Calculated properties

Calculations on NiPd5Ge2Si (No. 6) with MACE-MPA-0 (machine-learned potential) yield a modulus of rigidity (Hill average) of 34.94 GPa and a VRH Young's modulus of 96.49 GPa.
With PET-MAD-S 1.6 (machine-learned potential), we obtain for Si5Sn (R32) a modulus of rigidity (Hill average) of 15.18 GPa, a VRH Young's modulus of 42.29 GPa, a C11 of 75.82 GPa, a C12 of 47.65 GPa, a C13 of 80.54 GPa and a C33 of 140.0 GPa.
Calculations on rock-salt InN (Fm-3m) with r²SCAN yield a modulus of rigidity (Hill average) of 109.3 GPa, a VRH Young's modulus of 274.2 GPa, a C11 of 293.4 GPa, a C12 of 132.3 GPa and a C44 of 134.1 GPa.
With PBEsol, we obtain for cubic GeSe a modulus of rigidity (Hill average) of 49.55 GPa, a VRH Young's modulus of 119.1 GPa, a C11 of 187.9 GPa, a C12 of 5.91 GPa, a C44 of 32.19 GPa and a Poisson's ratio νH in the Hill approximation of 0.202.
With PET-MAD-S 1.6 (machine-learned potential), we obtain for Zr2Zn (No. 139) a modulus of rigidity (Hill average) of 32.35 GPa, a VRH Young's modulus of 86.82 GPa, a C11 of 123.1 GPa, a C12 of 61.12 GPa, a C13 of 87.72 GPa and a C33 of 108.2 GPa.
With MACE-MPA-0 (machine-learned potential), we obtain for Sr2RhO2S2 (No. 139) a modulus of rigidity (Hill average) of 25.51 GPa, a VRH Young's modulus of 67.40 GPa, a C11 of 119.3 GPa, a C12 of 88.99 GPa, a C13 of 30.16 GPa and a C33 of 74.29 GPa.
Calculations on ilmenite-type MgSiO3 with rigid-ion Morse (force field) yield a modulus of rigidity (Hill average) of 76.79 GPa, a VRH Young's modulus of 203.0 GPa, a C11 of 361.7 GPa, a C12 of 154.0 GPa, a C13 of 81.93 GPa and a C33 of 354.0 GPa. As measured, it has a shear modulus of 132 GPa (akimotoite), a C11 of 472 GPa (ilmenite structure, 298 K), a C12 of 153 GPa (single crystal, Brillouin spectroscopy at room conditions), a C13 of 70 GPa (ilmenite, single crystal) and a C33 of 382 GPa (ilmenite structure, 298 K). As measured, MgSiO3 (phase not stated) has a Young's modulus of 90 GPa (ceramic).
Calculations on ordered TiSi0.75Ge0.25 (No. 10) with PET-OMat-S (machine-learned potential) yield a modulus of rigidity (Hill average) of 53.78 GPa, a VRH Young's modulus of 140.7 GPa, a Poisson's ratio νH in the Hill approximation of 0.308, a longitudinal wave velocity of the polycrystalline aggregate of 6.365 km/s, a speed of sound (shear waves, polycrystal) of 3.353 km/s and a Debye characteristic temperature from elastic data of 451.4 K.
With PET-OMAD-S (machine-learned potential), we obtain for CdAl2Se2Te2 (No. 1) a modulus of rigidity (Hill average) of 18.45 GPa, a VRH Young's modulus of 46.88 GPa, a maximum phonon frequency at Γ (simulation cell) of 373.0 cm⁻¹ and a total energy minus that of the C2 configuration in which 67% of pairs are unlike of 34.34 meV per atom.
With SevenNet-l3i5+D3(BJ) (machine-learned potential), we obtain for ordered AlSe0.5S0.5 (No. 160) a modulus of rigidity (Hill average) of 11.05 GPa, a VRH Young's modulus of 29.13 GPa, a C11 of 97.81 GPa, a C12 of 33.35 GPa, a C13 of 3.42 GPa and a C33 of 25.93 GPa.
Calculations on InAl2Bi3 (No. 119) with PBE (remark: doubtful) yield a modulus of rigidity (Hill average) of 19.26 GPa, a VRH Young's modulus of 49.12 GPa, a C11 of 65.38 GPa, a C12 of 17.00 GPa, a C13 of 27.01 GPa and a C33 of 54.75 GPa.
With PET-OMat-S (machine-learned potential), we obtain for Ta3CrVC5 (R3m) a modulus of rigidity (Hill average) of 169.4 GPa, a VRH Young's modulus of 421.8 GPa, a C11 of 505.8 GPa, a C12 of 170.4 GPa, a C13 of 171.2 GPa and a C33 of 445.0 GPa.
With vdW-DF-cx, we obtain for antifluorite Mg2Sn a modulus of rigidity (Hill average) of 29.63 GPa, a VRH Young's modulus of 72.33 GPa, a C11 of 78.07 GPa, a C12 of 25.74 GPa, a C44 of 32.18 GPa and a Poisson's ratio νH in the Hill approximation of 0.221. In experiments on it, the shear modulus is 34.2 GPa (single crystal, isotropic average of measured single-crystal elastic constants), the C11 is 82.4 GPa (sound velocities), the C12 is 20.8 GPa (sound velocities) and the C44 is 36.6 GPa (300 K).
Calculations on ordered Mg0.2Cd0.8O (No. 160) with SevenNet-l3i5+D3(BJ) (machine-learned potential) yield a modulus of rigidity (Hill average) of 18.94 GPa, a VRH Young's modulus of 53.59 GPa, a C11 of 132.6 GPa, a C12 of 83.19 GPa, a C13 of 86.23 GPa and a C33 of 177.2 GPa.
With PET-OMat-S (machine-learned potential), we obtain for Sr2HfSnO6 (No. 123) (6 GPa) a modulus of rigidity (Hill average) of 99.53 GPa, a VRH Young's modulus of 252.3 GPa, a C11 of 309.4 GPa, a C12 of 143.2 GPa, a C13 of 92.42 GPa and a C33 of 353.5 GPa.
Calculations on hexagonal-diamond Ge (No. 194) with LDA yield a modulus of rigidity (Hill average) of 53.85 GPa, a VRH Young's modulus of 129.7 GPa, a C11 of 151.8 GPa, a C12 of 38.15 GPa, a C13 of 25.32 GPa and a C33 of 175.8 GPa. As measured, Ge (Fd-3m) has a shear modulus of 54.8 GPa and a Young's modulus of 131.7 GPa (298 K).
Calculations on Cd4S3Se (P3m1) with PET-MAD-S 1.6 (machine-learned potential) yield a modulus of rigidity (Hill average) of 15.02 GPa, a VRH Young's modulus of 41.45 GPa, a C11 of 79.09 GPa, a C12 of 50.30 GPa, a C13 of 42.32 GPa and a C33 of 87.84 GPa.
With PBEsol, we obtain for BaTe3 (No. 113) a modulus of rigidity (Hill average) of 20.05 GPa, a VRH Young's modulus of 50.04 GPa, a C11 of 48.29 GPa, a C12 of 29.00 GPa and a C13 of 24.39 GPa.
With MACE-MPA-0 (machine-learned potential), we obtain for AgBi2 (P21/m) a modulus of rigidity (Hill average) of 9.38 GPa, a VRH Young's modulus of 26.34 GPa, a maximum phonon frequency at Γ (simulation cell) of 101.0 cm⁻¹, a Poisson's ratio νH in the Hill approximation of 0.404, a longitudinal wave velocity of the polycrystalline aggregate of 2.426 km/s and a speed of sound (shear waves, polycrystal) of 0.975 km/s.
Calculations on stishovite (SiO2) (No. 136) with rigid-ion Morse (force field) yield a modulus of rigidity (Hill average) of 144.7 GPa, a VRH Young's modulus of 373.5 GPa, a C11 of 457.4 GPa, a C12 of 127.1 GPa, a C13 of 247.7 GPa and a C33 of 603.9 GPa. In the lab, it shows a shear modulus of 220 GPa (stishovite (rutile structure), 298 K, isotropic average), a Young's modulus of 536.2 GPa (single crystal, Hill average of measured single-crystal constants), a C11 of 455 GPa (single crystal, Brillouin scattering), a C12 of 211 GPa (stishovite (rutile structure), 298 K), a C13 of 192 GPa (single crystal, Brillouin scattering) and a C33 of 776 GPa (stishovite (rutile structure), 298 K).
Calculations on TiV2NbO8 (No. 47) with SevenNet-l3i5 (machine-learned potential) yield a modulus of rigidity (Hill average) of 50.82 GPa, a VRH Young's modulus of 141.8 GPa, a Poisson's ratio νH in the Hill approximation of 0.395, a longitudinal wave velocity of the polycrystalline aggregate of 7.936 km/s, a speed of sound (shear waves, polycrystal) of 3.310 km/s and a Debye characteristic temperature from elastic data of 500.4 K.
With PET-OMat-S (machine-learned potential), we obtain for NaCl-type HgSe a modulus of rigidity (Hill average) of 20.71 GPa, a VRH Young's modulus of 55.02 GPa, a C11 of 84.38 GPa, a C12 of 37.85 GPa, a C44 of 19.17 GPa and a Poisson's ratio νH in the Hill approximation of 0.328. In experiments on HgSe (F-43m), the shear modulus is 14.8 GPa (isotropic average of measured elastic constants) and the Poisson's ratio is 0.361 (isotropic average of measured elastic constants).
With PET-OMAD-S (machine-learned potential), we obtain for ordered HgSe0.25Te0.75 (No. 160) a modulus of rigidity (Hill average) of 11.31 GPa, a VRH Young's modulus of 31.17 GPa, a C11 of 62.50 GPa, a C12 of 34.74 GPa, a C13 of 30.30 GPa and a C33 of 68.00 GPa.
Calculations on RuCoNiSi6 (No. 156) with PET-OMat-S (machine-learned potential) yield a modulus of rigidity (Hill average) of 39.28 GPa, a VRH Young's modulus of 108.5 GPa, a C11 of 194.1 GPa, a C12 of 117.8 GPa, a C13 of 131.3 GPa and a C33 of 220.7 GPa.